DFT results

Calculations on an ultrathin sheet of MgSnBr₆ with PBE (remark: doubtful) yield a harmonic average of the effective mass of holes over crystal directions of 2.458 m₀.
Calculations on NbWMo₂S₈ (P3m1) with GFN1-xTB (tight binding) yield an arithmetic mean of the Voigt and Reuss shear moduli of 22.65 GPa, a VRH-averaged elastic modulus E of 59.88 GPa, an elastic modulus C11 of 154.8 GPa, an elastic modulus C12 of 40.22 GPa, an elastic modulus C13 of 12.89 GPa and an elastic modulus C33 of 89.39 GPa.
With PBEsol, we obtain for hcp Ni (P6₃/mmc) an average DOS within approximately ±0.2 eV of the Fermi level of 2.066 states/eV per atom, a spin polarization P close to the Fermi level of -83.15 % and a largest local spin magnetic moment μ_spin of 0.676 μ_B. Measurements on Ni (Fm-3m) find an ordered moment of 0.62 μB (for Ni, neutron scattering).
With r2SCAN+D3(BJ)-ATM, we obtain for HfZrTi₂O₈ (Cm) a formation enthalpy of -3.52 eV per atom.